Simulation summary

HISS gives a (110)-oriented Co₂RhFe₃ surface (space group P4/mmm, No. 123) (slab thickness = 6.0 Å) a total magnetic moment per atom of 2.39 μ_B/atom. r2SCAN meta-GGA predicts that a slab cut parallel to the (100) plane of Ni₈Nb (parent-cubic {110} orientation, with a thickness of about 11 Å) has a total magnetic moment per atom of 0.37 μ_B/atom. BEEF-vdW gives In₃Ho (space group Pm-3m, No. 221) a total magnetic moment per atom of 0.90 μ_B/atom. GGA-PBEsol predicts that a (10-10) film of La6AlSb2 (about 7 Å thick (on the ordered crystal's own axes), with Nd for the outermost La) has a total magnetic moment per atom of 1.24 μ_B/atom. HSE06 hybrid DFT gives a (110)-oriented Ga₆CrLa₂ surface (space group Fm-3m, No. 225) (slab thickness = 9.4 Å) (remark: not the ground state) a total magnetic moment per atom of 0.44 μ_B/atom. r2SCAN meta-GGA gives cubic SrRuO3 (space group Pm-3m) a total magnetic moment per atom of 0.41 μ_B/atom. Measurements on SrRuO3 (Pnma) find a net moment of 0.324 μB/atom (roughly, extrapolated to 0 K, by SQUID magnetometry, on a single crystal). HSE06 hybrid DFT gives the (110) surface of SrCuMnSe3 (space group Cmcm) (7.5 Å film) a total magnetic moment per atom of 0.67 μ_B/atom. SCAN+rVV10 gives a (11-20)-oriented TlRuF₆ surface (space group R-3m, No. 166) (slab thickness = 11.6 Å) a total magnetic moment per atom of 0.38 μ_B/atom. HISS gives a (10-10)-oriented AlNiGd surface (space group P-62m, No. 189) (slab thickness = 17.7 Å) a total magnetic moment per atom of 2.50 μ_B/atom. EV93 predicts that a (11-20)-oriented ZnGdPO surface (space group R-3m, No. 166) (slab thickness = 9.7 Å) has a total magnetic moment per atom of 1.75 μ_B/atom. r2SCAN+D3(BJ) predicts that a sheet of Nb3VTe8 (space group R-3m) (1 layer) (remark: not the ground state) has a total magnetic moment per atom of 0.23 μ_B/atom. HISS predicts that a (10-10)-oriented Ni₃MnMg₂ surface (space group P6₃/mmc, No. 194) (slab thickness = 4.2 Å) has a total magnetic moment per atom of 1.11 μ_B/atom. HSEsol gives a 2D slab of CrSeBr (chromium selenide bromide) (space group P3m1, No. 156) (2-layer-thick film) a total magnetic moment per atom of 1.00 μ_B/atom. HSE06 hybrid DFT predicts that a (110)-oriented Ni₃Co₄Ru surface (space group Pmm2, No. 25) (slab thickness = 10.1 Å) has a total magnetic moment per atom of 1.52 μ_B/atom. LDA+U predicts that a (001)-oriented MnLiF₄ surface (space group P2₁/c, No. 14) (slab thickness = 13.1 Å) has a total magnetic moment per atom of 0.67 μ_B/atom. HSE12s predicts that a 2D slab of MnCa₂Br₆ (space group C2/m, No. 12) (2-layer-thick film) has a total magnetic moment per atom of 0.56 μ_B/atom. r2SCAN meta-GGA predicts that IrFe₂ (space group Cmcm, No. 63) (remark: not the ground state; doubtful) has a total magnetic moment per atom of 1.85 μ_B/atom. HSE12s gives Rh₂PrSi₂ (space group I4/mmm, No. 139) a total magnetic moment per atom of 0.43 μ_B/atom. WC predicts that the (001) surface of MnFe2 (space group Fmmm) (11.9 Å film) has a total magnetic moment per atom of 1.69 μ_B/atom. r2SCAN meta-GGA predicts that a sheet of Li2IrCl6 (space group R-3) (2 layers) has a total magnetic moment per atom of 0.11 μ_B/atom. r2SCAN meta-GGA gives IrMnMoSi (space group F-43m, No. 216) (remark: doubtful) a total magnetic moment per atom of 0.52 μ_B/atom. r2SCAN meta-GGA gives a sheet of NbFeSe2 (space group P21/c) (1 layer) a total magnetic moment per atom of 0.49 μ_B/atom. r2SCAN meta-GGA predicts that Heusler SnPd₂Dy has a total magnetic moment per atom of 1.23 μ_B/atom. r2SCAN+rVV10 gives the (010) surface of FeNb₂O₆ (iron(II) niobate) (space group C2/m, No. 12) (slab thickness = 3.7 Å) a total magnetic moment per atom of 0.44 μ_B/atom. r2SCAN meta-GGA predicts that a (100)-oriented Au₂GdSi₂ surface (space group I4/mmm, No. 139) (slab thickness = 8.5 Å) has a total magnetic moment per atom of 1.49 μ_B/atom. HSE06 hybrid DFT gives Mg2Mn2TeSe3 (space group Fmm2) (remark: not the ground state) a total magnetic moment per atom of 1.25 μ_B/atom. r2SCAN meta-GGA gives a (0001)-oriented NiFe₃ surface (space group R-3m, No. 166) (slab thickness = 5.7 Å) a total magnetic moment per atom of 2.36 μ_B/atom. GGA-PBEsol gives a slab cut parallel to the (100) plane of Ni₄Pd₄Rh (approximately 8 Å thick, indexed in the unit cell of the ordered structure) a total magnetic moment per atom of 0.62 μ_B/atom. GGA-PBEsol gives a (001)-oriented ZrCr₂S₄ surface (space group C2/m, No. 12) (slab thickness = 5.4 Å) a total magnetic moment per atom of 0.51 μ_B/atom. HSE06 hybrid DFT predicts that CuFeHf₂ (space group P4/mmm, No. 123) has a total magnetic moment per atom of 0.14 μ_B/atom. GGA-PBEsol predicts that a (100)-oriented NpAsTe surface (space group P4/nmm, No. 129) (slab thickness = 10.1 Å) has a total magnetic moment per atom of 1.20 μ_B/atom. DFT-LDA predicts that SnVTiTaS₈ (space group P2/m, No. 10) has a total magnetic moment per atom of 0.10 μ_B/atom.